{"compound": "GaBr2", "space_group": "P-3m1, no. 164", "method": "r²SCAN+rVV10", "volume [Å³ per atom]": 26.5}
{"compound": "Fr2PdH4", "space_group": "I4/mmm, no. 139", "method": "M06-SX", "volume [Å³ per atom]": 26.0}
{"compound": "NbAl8", "space_group": "I4/mmm, no. 139", "method": "LDA+SOC", "volume [Å³ per atom]": 15.8}
{"compound": "CaPtO3", "space_group": "P63mc, no. 186", "method": "DFT-PBEsol", "volume [Å³ per atom]": 14.1, "experiment": "CaPtO3 (Cmcm): volume 11.40 Å³/atom (diffraction)"}
{"compound": "IrCu11", "space_group": "C2/m, no. 12", "method": "r²SCAN+rVV10", "volume [Å³ per atom]": 11.6}
{"compound": "monoclinic Nb12O29", "method": "DFT-r2SCAN", "volume [Å³ per atom]": 14.0, "experiment": "volume 13.96 Å³/atom (diffraction)"}
{"compound": "OsRuRh8", "space_group": "P2/m, no. 10", "system": "-2% biaxial strain parallel to (100)", "method": "PET-OMAD-S (machine-learned potential)", "volume [Å³ per atom]": 13.1}
{"compound": "TlCaSbCl6", "space_group": "P312", "method": "DFT (LDA)", "remark": "doubtful: it relaxed to a cell whose proportions differ from the given one's by over 8%", "volume [Å³ per atom]": 29.2}
{"compound": "BaAl2HfO6", "space_group": "P4/mmm, no. 123", "method": "DFT-PBEsol", "volume [Å³ per atom]": 10.3}
{"compound": "In6AlSb7", "space_group": "R3, no. 146", "method": "DFT-HSE06", "volume [Å³ per atom]": 34.1}
{"compound": "Sn2Ge3Se2Te3", "space_group": "Imm2, no. 44", "system": "+3% strain applied along the [001] axis", "method": "DFT-r2SCAN", "volume [Å³ per atom]": 28.8}
{"compound": "VMo6Cr", "space_group": "Cmmm", "method": "HISS", "volume [Å³ per atom]": 14.5}